CuGa2Te3I (Cm)
functional: r²SCAN+rVV10
ρ: 5.59 g/cm^3
energy above the convex hull of competing phases: 23 meV atom⁻¹
E_coh per atom: 3.11 eV atom⁻¹

Mg2NbN3 (Cmc2_1)
functional: DD-r²SCANH with spin-orbit coupling
calculated VBM–CBM gap: 4.36 eV

parkerite-type Rh3Bi2Se2
functional: r²SCAN
average volume per atom: 21.2 Å³/atom

ScInSe2 (R-3m)
functional: DD-r²SCANH with spin-orbit coupling
difference between the lowest direct and fundamental band gaps (E_dir − E_g) in DD-r2SCANH: 0.70 eV

vacancy-ordered double perovskite cesium hexabromozirconate
functional: r²SCAN+rVV10
ρ: 4.43 g/cm^3
energy above the convex hull of competing phases: -99 meV atom⁻¹
E_coh per atom: 3.75 eV atom⁻¹

RhBi (Pnma)
functional: r²SCAN
ρ: 12.33 g/cm^3
energy above the convex hull of competing phases: -26 meV atom⁻¹
E_coh per atom: 4.05 eV atom⁻¹
density of states at the Fermi energy: 0.55 per eV per atom
observed: RhBi (P63/mmc): density = 12.65 g/cm³ (pycnometric)

AgGa2S3I (Cm)
functional: r²SCAN+rVV10
magnetic moment: 0.00 μB/atom

K2PtCl6-type rubidium hexachlorohafnate
functional: r²SCAN+rVV10
average volume per atom: 28.0 Å³/atom

AgIn2Se3I (Cm)
functional: r²SCAN+rVV10
ΔH_f: -0.56 eV atom⁻¹

Ag2MgI4 (I-42m)
functional: a fit to the RPA's screening (on r²SCAN's bands)
range-separation parameter of the model dielectric function: 1.14 Å⁻¹

BeGa2Se4 (I-42m)
functional: r²SCAN
ΔH_f: -0.78 eV atom⁻¹

KBiSe2 (R-3m)
functional: DD-r²SCANH with spin-orbit coupling
calculated VBM–CBM gap: 1.41 eV
observed: band gap = 1.09 eV (powder, diffuse reflectance)

TlLuTe2 (R-3m)
functional: r²SCAN+rVV10
ρ: 7.99 g/cm^3
energy above the convex hull of competing phases: -50 meV atom⁻¹
E_coh per atom: 4.14 eV atom⁻¹
observed: density = 7.73 g/cm³ (α-NaFeO2 type, X-ray density)

vacancy-ordered double perovskite Rb2HfBr6
functional: HSE
calculated VBM–CBM gap: 4.27 eV

vacancy-ordered double perovskite caesium titanium bromide
functional: r²SCAN+rVV10
ΔH_f: -1.77 eV atom⁻¹
observed: formation enthalpy = -1.788 eV/atom

Ba2PCl (R-3m)
functional: r²SCAN+rVV10
bulk modulus K: 32 GPa

Ca2AsBr (R-3m)
functional: r²SCAN+rVV10
average volume per atom: 27.8 Å³/atom

SrCu2Ge2 (I4/mmm)
functional: r²SCAN
magnetic moment: 0.00 μB/atom

vacancy-ordered double perovskite rubidium hexabromotitanate(IV)
functional: r²SCAN+rVV10
average volume per atom: 31.2 Å³/atom

BeGa2S4 (I-42m)
functional: DD-RSH-CAM with spin-orbit coupling
calculated VBM–CBM gap: 3.97 eV

Mg2PN3 (Cmc21)
functional: r²SCAN, of the electrons alone
refraction index: 1.993
birefringence magnitude: 0.028

Ca2SbI (R-3m)
functional: HSE
calculated VBM–CBM gap: 1.73 eV

Cs2TiCl6 (Fm-3m)
functional: HSE
calculated minimum direct band gap: 3.59 eV

SrAg2Sn2 (I4/mmm)
functional: r²SCAN
shear modulus μ: 15 GPa
Young's modulus E: 41 GPa

K2HfBr6 (Fm-3m)
functional: r²SCAN+rVV10
ρ: 4.25 g/cm^3
energy above the convex hull of competing phases: 17 meV atom⁻¹
E_coh per atom: 3.75 eV atom⁻¹

Sr2BiI (R-3m)
functional: r²SCAN+rVV10
average volume per atom: 40.3 Å³/atom

Ca2BiI (R-3m)
functional: r²SCAN with spin-orbit coupling
r2SCAN spin splitting at the valence band maximum: 0.000 meV
Rashba spin-orbit coupling strength at the top of the valence band in r2SCAN: 0.00 eV Å
r2SCAN spin splitting at the conduction band minimum: 0.000 meV
Rashba parameter at the conduction band minimum (r2SCAN): 0.00 eV Å
r2SCAN VBM valley splitting: 0.000 meV

CaCu2Sn2 (I4/mmm)
functional: r²SCAN
ΔH_f: -0.30 eV atom⁻¹

chalcopyrite copper thiogallate
functional: r²SCAN
ρ: 4.41 g/cm^3
energy above the convex hull of competing phases: -68 meV atom⁻¹
E_coh per atom: 3.87 eV atom⁻¹
observed: density = 4.35 g/cm³ (chalcopyrite)

Ti2Rh5Al (Pbam)
functional: r²SCAN
average volume per atom: 13.9 Å³/atom

Ba2PBr (R-3m)
functional: r²SCAN+rVV10
ΔH_f: -1.85 eV atom⁻¹

chalcopyrite silver selenogallate
functional: HSE
calculated minimum direct band gap: 1.40 eV
observed: band gap = 1.83 eV